Calculated properties

We ran WC on CoFe2Ni (#139) and found that its net moment is 1.69 μB per atom.
We ran SOGGA on Nb3Ta2W3 (#71) and found that its volume is 16.7 Å³ per atom.
When Ba2Bi2Mg (#36) (-0.8% uniaxial strain along [010]) is calculated with DFT (PBEsol), the hole mass (harmonic mean over directions) is 0.193 m_e, the energy relative to the unstrained cell is 0.299 meV/atom and the uniaxial stress, positive in tension is -0.268 GPa.
When MnPPd5 (#123) is calculated with DFT (PBEsol), the density of states within about 0.2 eV of the Fermi level is 0.287 states/eV per atom, the spin polarisation near the Fermi level is 47.92 %, the largest spin moment on one atom is 3.921 μB, the magnetocrystalline anisotropy (positive for an easy axis) is -0.011 meV/atom, the magnetocrystalline anisotropy per volume (positive for an easy axis) is -0.122 MJ/m³ and the orbital moment of the most magnetic element is 0.010 μB.
When Ag2ZnGa2S5 (Cm) is calculated with r2SCAN meta-GGA, the volume is 21.1 Å³ per atom.
When SeTi2 (#194) is calculated with DFT-LDA, the volume is 16.5 Å³ per atom. As measured, SeTi2 (Pnnm) has a volume of 16.46 Å³/atom (diffraction).
We ran r2SCAN meta-GGA on BiBr2Ca8SbTe4 (#21) and found that its mean electron mass is 0.35 electron masses.
We ran SOGGA on Hg2MgSe5Zn2 (#20) and found that its volume is 25.4 Å³ per atom.
We ran HISS on HfO6Pb2Zr (#225) (on the lattice of Pb2HfTiO6) and found that its mean electron mass is 0.28 electron masses.
When Co3Ir (#221) is calculated with DFT (PBEsol), the volume is 11.5 Å³ per atom.
When ordered PtSe0.125S0.875 (#1) (-1.6% uniaxial strain along [010]) is calculated with DFT (PBEsol), the energy relative to the unstrained cell is 1.716 meV/atom and the uniaxial stress, positive in tension is -1.940 GPa.
We ran mBEEF on Au2BaGeS2Se2 (#18) (on the lattice of SrAu2GeS2Se2) and found that its calculated smallest direct gap is 1.412 eV.
We ran MS0 on Mg2S3SeSn2 (#166) and found that its energy of formation is -0.88 eV per atom.
We ran DFT (PBEsol) on Be2STe3Zn2 (#160) (remark: doubtful) and found that its mean electronic relative permittivity is 7.785 and its long-wavelength refractive index (mean over directions) is 2.790.
We ran r²SCAN+rVV10 on Mo3S2Te6W (#44) (+1.5% biaxial strain in the (010) plane) and found that its lattice constant a is 3.495 Å, its lattice constant b is 28.06 Å, its lattice constant c is 6.029 Å, its density is 7.311 g/cm³, its mean distance to the nearest neighbour is 2.629 Å and its shortest distance from Mo to its first shell of neighbours is 2.444 Å.
We ran LAK on Al3Hf3Hg2Ir (#189) (at 12 GPa) and found that its density of states within about 0.2 eV of the Fermi level is 0.276 states/eV per atom.
When BiO2Sr2Te3Y (#8) is calculated with HSE06 hybrid DFT, the mean distance from the Y site to its first shell of neighbours is 2.032 Å.
We ran DFT (PBEsol) on RhSi2Zn (#129) (+3% uniaxial strain along [010]) and found that its density of states within about 0.2 eV of the Fermi level is 0.301 states/eV per atom, its energy relative to the unstrained cell is 4.046 meV/atom and its uniaxial stress, positive in tension is 2.386 GPa.
We ran optPBE-vdW on S4Se2VZr2 (#156) (at 2 GPa) and found that its calculated band gap is 0.00 eV.
When Hf2InV (#123) (+0.5% biaxial strain in the (001) plane) is calculated with MACE-MPA-0 (machine-learned potential), the volume is 19.9 Å³ per atom.
We ran r2SCAN meta-GGA on BaOSe2 (#113) and found that its energy of formation is -1.18 eV per atom.
When Mg2CdZn2Se5 (I-4m2) is calculated with WC, the bulk modulus is 58 GPa.
We ran r2SCAN meta-GGA on GaMn2Nb (#225) (on the lattice of MoMn2Ga) and found that its elastic constant C12 is 104.4 GPa, its elastic constant C44 is 102.7 GPa, its largest spin moment on one atom is 3.322 μB, its Poisson's ratio (Hill average) is 0.285, its longitudinal speed of sound in a polycrystal is 5.126 km/s and its transverse speed of sound in a polycrystal is 2.812 km/s.
We ran r2SCAN meta-GGA on Ti10PdPt (C2/m) and found that its lattice constant a is 8.793 Å, its lattice constant b is 6.495 Å, its lattice constant c is 7.243 Å, its density is 6.571 g/cm³, its mean distance to the nearest neighbour is 2.723 Å and its β of the conventional cell is 107.6 °.